Simulation summary

We ran r2SCAN+rVV10 on GdHg2 (P6/mmm, no. 191) and found that its bulk modulus is 74 GPa. When Cu4Zn3 (R-3m, no. 166) is calculated with r²SCAN, the bulk modulus is 139 GPa. We ran GGA-PBE on TmNi2B2 (C2/c, no. 15) and found that its bulk modulus is 167 GPa. When TiSnSb (Fddd) is calculated with r²SCAN, the bulk modulus is 87 GPa. When antiperovskite Ca3PbO (Pm-3m) is calculated with r²SCAN, the bulk modulus is 58 GPa. When GdPtGeH (P-6m2, no. 187) is calculated with r²SCAN, the bulk modulus is 132 GPa. When V2NiC2 (I4/mmm, no. 139) is calculated with r²SCAN, the bulk modulus is 258 GPa. When SrIrPtSnSi (P4/nmm, no. 129) is calculated with r²SCAN, the bulk modulus is 127 GPa. We ran r2SCAN+rVV10 on CsAuThTe3 (Cmcm, no. 63) and found that its bulk modulus is 26 GPa. We ran r2SCAN+rVV10 on RbTi3O5N (Immm, no. 71) and found that its bulk modulus is 82 GPa. When Mn2CrO6 (P42/mnm, no. 136) is calculated with GGA-PBE, the bulk modulus is 227 GPa. We ran r2SCAN+rVV10 on Na2AgBi (Cmme, no. 67) and found that its bulk modulus is 24 GPa. When Ti2BeGe2 (P4/mbm) is calculated with r²SCAN, the bulk modulus is 127 GPa. When Zr4TaGa2C3 (R3m, no. 160) is calculated with GGA-PBE, the bulk modulus is 149 GPa. When Ti2Be3Ga (R-3m, no. 166) is calculated with r²SCAN, the bulk modulus is 132 GPa. When ScNi2CuAu2 (Cm, no. 8) is calculated with r²SCAN, the bulk modulus is 158 GPa. When Pd2Be (I4/mmm) is calculated with r²SCAN, the bulk modulus is 183 GPa. We ran r²SCAN on NaWF7 (Cm, no. 8) and found that its bulk modulus is 12 GPa. When ZrMoB2 (Pmc21, no. 26) is calculated with r²SCAN, the bulk modulus is 236 GPa. When KAlGe3O8 (P42/m) is calculated with r2SCAN+rVV10, the bulk modulus is 175 GPa. We ran r²SCAN on ilmenite sodium bismuthate(V) and found that its bulk modulus is 68 GPa. We ran GGA-PBE on Zr3V5N4 (Pmm2, no. 25) (NM calculation) and found that its bulk modulus is 214 GPa. When PtSi2As2 (Cc, no. 9) is calculated with r2SCAN+rVV10, the bulk modulus is 123 GPa. When LaZn2 (P6/mmm) is calculated with r²SCAN, the bulk modulus is 53 GPa. We ran r²SCAN on NiIr4 (I4/mmm, no. 139) and found that its bulk modulus is 344 GPa. When GdAuSn (Pnma) is calculated with r²SCAN, the bulk modulus is 90 GPa. We ran r²SCAN on LaRhTe (F-43m, no. 216) and found that its bulk modulus is 92 GPa. We ran r2SCAN+rVV10 on K2Ti5O8N2 (Cm) and found that its bulk modulus is 90 GPa. In experiments on YCrO4 (I41/amd), the bulk modulus is 136 GPa (zircon, powder, 300 K, high-pressure XRD). We ran r2SCAN+U on zircon-type yttrium chromate(V) and found that its bulk modulus is 138 GPa. We ran GGA-PBE on WOsB4 (Pmma, no. 51) and found that its bulk modulus is 325 GPa. When LaNi2PtB (Imma, no. 74) is calculated with r²SCAN, the bulk modulus is 139 GPa. We ran r2SCAN+rVV10 on RbUO3Cl (P21/m, no. 11) and found that its bulk modulus is 31 GPa.